With r2SCAN+U+rVV10, we obtain for Br6 Mn2 Sn1 in Pnnm, no. 58 a volume of 28.9 Å³/atom.
With DFT-HSE06, we obtain for matlockite-type barium hydride chloride an energy of formation of -1.74 eV/atom.
Calculations on Al1 Br1 Te1 in P21/c, no. 14 with r2SCAN+rVV10 yield a density of 4.02 g/cm³, an energy above competing phases of 10 meV/atom and a cohesive energy of 3.44 eV/atom.
Calculations on ScBe4C2N in P-3m1 with DFT-r2SCAN yield a density of 2.95 g/cm³, a cohesive energy of 5.31 eV/atom and a states at Fermi level of 0.08 per eV per atom.
Calculations on Cd1 H4 O4 Zn1 in Pc, no. 7 with DFT-HSE06 yield a theoretical band gap of 3.69 eV.
Calculations on Co1 Fe1 Ni1 P1 in I-4, no. 82 with DFT-r2SCAN yield a density of 7.78 g/cm³, an energy above competing phases of 61 meV/atom, a cohesive energy of 4.71 eV/atom and a states at Fermi level of 0.41 per eV per atom.
Calculations on NaCrF4 in P21/c with r2SCAN+U yield a largest altermagnetic splitting of 0.04 eV, a mean altermagnetic splitting of 0.006 eV and a lead of the best altermagnetic order over the best other of 0.0 meV per magnetic atom.
Calculations on BaMgZnBi2 in Pnma with r2SCAN+D3 yield a density of 6.88 g/cm³ and an energy above competing phases of 65 meV/atom.
Calculations on cesium vanadium trichloride in P63/mmc, no. 194 with DFT-r2SCAN yield a largest atomic moment of 2.40 μB and a magnetisation of 0.00 T. Experiment gives it an ordered moment of 1.97 μB (for V, extrapolated to 0 K, by neutron scattering).
Calculations on F6 Li1 Mo1 Pd1 in P42nm, no. 102 with r2SCAN+U yield a largest atomic moment of 1.72 μB, a magnetisation of 0.10 T and a lead of parallel spins over the best other order of -60 meV per magnetic atom.
Calculations on Rb2NiBr5 in P4/mmm with r2SCAN+rVV10 yield an energy of formation of -1.23 eV/atom.
Calculations on Ca7 O18 Sb2 Zr3 in P1, no. 1 with DFT-r2SCAN yield a volume of 12.9 Å³/atom.